Calculated properties

## trigonal CsNaCrCl6 in P312, #149
HSE06 results
mean atomic volume: 34 Å3/atom

## orthorhombic Sr2BeAs2 in Cmc21, #36, lattice fixed to that of Sr2BeP2
PET-OMat-S (machine-learned potential) results
remark: without LO-TO splitting
highest-frequency Γ mode without LO–TO splitting: 533 cm^-1

## monoclinic Ca2AuZn3 in Cm, #8
HSE06 results
calculated band gap: 0.0 eV

## monoclinic Zn4TaNbN6 in Cm, #8
r²SCAN+D3(BJ)-ATM results
mean atomic volume: 12 Å3/atom

## Y2Co3RuP4 in C222
PBEsol results
calculated band gap: 0.0 eV

## rhombohedral In2Al3P2Sb3 in R3m, #160
PET-OMat-S (machine-learned potential) results
remark: without LO-TO splitting
highest-frequency Γ mode without LO–TO splitting: 417 cm^-1

## pyrite-type SiN2, uniaxial [111] strain of +1%
PBEsol results
calculated band gap: 4.9 eV

## stannite Ag2CdSnSe4, +1.5% isotropic strain within the (110) plane
GW (G0W0@r²SCAN) results
calculated Eg^dir: 0.452 eV

## PdSn2 in Fm-3m, +3% uniaxial strain along [001]
revTPSS results
mean atomic volume: 22 Å3/atom
measured: unstrained PdSn2 (I41/acd): volume = 21.37 Å³/atom (diffraction)

## monoclinic Cu2Ga2SeTe3 in C2, #5
PET-OMat-S (machine-learned potential) results
mean atomic volume: 27 Å3/atom

## rhombohedral Zn2SeTe in R3m, #160
PBEsol results
frequency of the lowest Γ-point optical mode (negative values denote imaginary frequencies): 35.50 cm^-1

## monoclinic Au3Sn6BiSb2 in C2/m, #12
HISS results
mean atomic volume: 26 Å3/atom

## trigonal NaScCdCl6 in P3, #143
r²SCAN+SOC results
ΔHf: -1.9 eV atom⁻¹

## BaP3 in C2/m, +3% biaxial strain in the (100) plane, other dimensions held
PET-OMat-S (machine-learned potential) results
ΔE vs. the undeformed cell: 12.30 meV atom⁻¹
average of the two in-plane principal stresses (tension taken as positive): 2.369 GPa

## Nb3V2Cr in Cmmm, +2.4% biaxial strain in the (001) plane
PET-MAD-S 1.6 (machine-learned potential) results
frequency of the lowest Γ-point optical mode (negative values denote imaginary frequencies): 119.7 cm^-1

## Ge3Si in P-4m2, at 4 GPa
M06-SX results
calculated band gap: 0.9 eV